formula & symmetry & system & theory & remark & result & expt. \\
\hline
WAlO4 & #65 & (010) in-plane biaxial strain of +2.4% & r2SCAN & - & density of states within about 0.2 eV of the Fermi level 0.165 states/eV per atom; energy relative to the unstrained cell 20.43 meV/atom; mean in-plane stress, positive in tension 13.10 GPa & - \\
HfCu5Al & #123 & - & M11-L & - & density of states within about 0.2 eV of the Fermi level 0.355 states/eV per atom & - \\
Pd5Ga & P-62m & - & rSCAN & doubtful & density of states within about 0.2 eV of the Fermi level 0.742 states/eV per atom & - \\
LaMgPd2Zn & #119 & - & AM05 & - & density of states within about 0.2 eV of the Fermi level 0.488 states/eV per atom & - \\
Ru7Al2 & #164 & lattice fixed to that of Fe7Al2 & LDA & - & density of states within about 0.2 eV of the Fermi level 0.955 states/eV per atom; largest spin moment on one atom 0.001 μB & - \\
ZrWMo2 & #225 & - & MS0 & - & density of states within about 0.2 eV of the Fermi level 0.732 states/eV per atom; mean Fermi velocity 6.653 10⁵ m/s & - \\
SrPbP & #129 & at 3 gigapascals & r2SCAN & - & density of states within about 0.2 eV of the Fermi level 0.243 states/eV per atom & - \\
vanadium disilicide & #225 & - & r2SCAN & - & density of states within about 0.2 eV of the Fermi level 0.848 states/eV per atom; mean Fermi velocity 4.159 10⁵ m/s; Drude plasma energy (mean over directions) 5.521 eV; resistivity times mean free path, ρλ (mean over directions) 8.278 10⁻¹⁶ Ω m²; energy relative to the P6422 structure 732.7 meV/atom & VSi2 (P6222): plasma energy 2.75 eV (Drude fit to optical constants) \\
Zr2SSeTe2 & #156 & under uniaxial strain of +1.6% in the [11-20] direction & r²SCAN+D3(BJ) & - & density of states within about 0.2 eV of the Fermi level 0.366 states/eV per atom; energy relative to the unstrained cell 1.748 meV/atom; uniaxial stress, positive in tension 1.284 GPa & - \\
BaScMg2In2 & P-3m1 & - & PBEsol & - & density of states within about 0.2 eV of the Fermi level 0.680 states/eV per atom; shear modulus (Hill average) 26.10 GPa; Young's modulus (Hill average) 64.16 GPa; elastic constant C11 87.01 GPa; elastic constant C12 29.92 GPa; elastic constant C13 17.30 GPa & - \\
HfMo2Si6 & #21 & - & PBEsol & doubtful: the average over energy may be far from the value at the Fermi level itself, and can even change the other way & density of states within about 0.2 eV of the Fermi level 0.287 states/eV per atom & - \\
Ti2N & P-3m1 & - & r2SCAN & - & density of states within about 0.2 eV of the Fermi level 0.963 states/eV per atom; mean Fermi velocity 2.258 10⁵ m/s; Drude plasma energy (mean over directions) 3.963 eV; Drude plasma energy (in the basal plane) 3.788 eV; Drude plasma energy (along c) 4.293 eV; resistivity times mean free path, ρλ (mean over directions) 8.705 10⁻¹⁶ Ω m² & - \\
Pt5SnSi & #123 & - & WC & - & density of states within about 0.2 eV of the Fermi level 0.158 states/eV per atom & - \\
Mn2Fe7 & #162 & - & HSEsol & not the ground state; doubtful & density of states within about 0.2 eV of the Fermi level 0.929 states/eV per atom & - \\
BaLa2Se3 & #164 & +3.6% shear deformation between [11-20] and [0001] & HSE06 & - & density of states within about 0.2 eV of the Fermi level 0.313 states/eV per atom; energy relative to the unstrained cell 5.811 meV/atom; shear stress 1.703 GPa & - \\
Ca4Pd4ZnHg & C2/m & - & r2SCAN & - & density of states within about 0.2 eV of the Fermi level 0.404 states/eV per atom & - \\
NiSn4 & #139 & - & MN15-L & - & density of states within about 0.2 eV of the Fermi level 0.471 states/eV per atom & - \\
Ni2Al & #139 & lattice fixed to that of Pt2Al & r2SCAN & - & density of states within about 0.2 eV of the Fermi level 0.723 states/eV per atom; mean Fermi velocity 3.820 10⁵ m/s; Drude plasma energy (mean over directions) 5.028 eV; Drude plasma energy (in the basal plane) 4.896 eV; Drude plasma energy (along c) 5.282 eV; resistivity times mean free path, ρλ (mean over directions) 9.499 10⁻¹⁶ Ω m² & - \\
SrYSn4 & I-4m2 & - & HSE06 & - & density of states within about 0.2 eV of the Fermi level 0.362 states/eV per atom & - \\
Mo5PtAl2 & #115 & lattice fixed to that of Mo5CuAl2 & HSE06 & - & density of states within about 0.2 eV of the Fermi level 0.514 states/eV per atom & - \\
kotulskite (palladium monotelluride) & #194 & -2.25% [0001] uniaxial strain, lateral dimensions fixed & v2-sregTM & - & density of states within about 0.2 eV of the Fermi level 0.516 states/eV per atom; mean Fermi velocity 5.742 10⁵ m/s & - \\
tin telluride & #62 & at 2 gigapascals & r²SCAN+rVV10 & - & density of states within about 0.2 eV of the Fermi level 0.025 states/eV per atom & - \\
Au4AgSn3 & #25 & +2% [001] uniaxial strain, lateral dimensions fixed & optB88-vdW & doubtful: it relaxed to a cell whose proportions differ from the given one's by over 8% & density of states within about 0.2 eV of the Fermi level 0.388 states/eV per atom; energy relative to the unstrained cell 2.074 meV/atom; uniaxial stress, positive in tension 1.268 GPa & - \\
Sn5Ge2Si3 & Imm2 & -2.4% biaxial strain in the (100) plane & PBEsol & - & density of states within about 0.2 eV of the Fermi level 0.137 states/eV per atom; energy relative to the unstrained cell 8.308 meV/atom; mean in-plane stress, positive in tension -1.972 GPa & - \\